We ran PBEsol on W3Ti4MoSi8 (Pm, no. 6) (-0.8% biaxial strain in the (010) plane) and found that its volume is 14 Å³/atom. We ran LDA on ordered Cd0.8Hg0.2Te (Imm2, no. 44) (+1.5% uniaxial strain along [100]) and found that its calculated band gap is 0.3 eV. Measurements on unstrained Cd0.8Hg0.2Te (alloy, F-43m) find a band gap of 1.05 eV (300 K, optical transmission). We ran PET-MAD-S 1.6 (machine-learned potential) on Hf3TiSe8 (C2/m) and found that its formation energy is -1.3 eV/atom. When NbWHf2O8 (Immm, no. 71) is calculated with PBEsol, the volume is 12 Å³/atom. When ordered Ga0.2Al0.8Sb (Cm, no. 8) (-2.4% biaxial strain in the (100) plane) is calculated with PET-OMat-S (machine-learned potential), the energy relative to the unstrained cell is 11.38 meV/atom and the mean in-plane stress, positive in tension is -2.536 GPa. When a sheet of CoCl2 (+1% uniaxial strain along a shortest lattice vector) is calculated with PBE, the largest spin moment on one atom is 2.467 μB, the energy relative to the unstrained cell is -0.083 meV/atom and the uniaxial stress, positive in tension is 0.266 N/m. When CdO (P63mc, no. 186) is calculated with PBEsol, the volume is 16 Å³/atom. When CdO (Fm-3m) is measured, the volume is 12.95 Å³/atom (diffraction). We ran PBEsol on NaFe2As2 (I4/mmm) and found that its magnetic moment is 0.5 μB/atom. We ran PBEsol on LaRhGe3 (I4mm, no. 107) (on the lattice of LaRhSi3) and found that its density of states within about 0.2 eV of the Fermi level is 0.312 states/eV per atom. When Al8P7As (Cm) is calculated with GFN1-xTB (tight binding), the volume is 23 Å³/atom. When AlGa2N3 (Cc, no. 9) is calculated with r²SCAN, the calculated band gap is 3.0 eV. Experiment gives AlGa2N3 (alloy, P63mc) a band gap of 4.09 eV (film, photoluminescence peak). We ran PET-OMat-S (machine-learned potential) on In2AlN2As (P3m1, no. 156) (remark: without LO-TO splitting) and found that its highest zone-center phonon is 554 cm-1.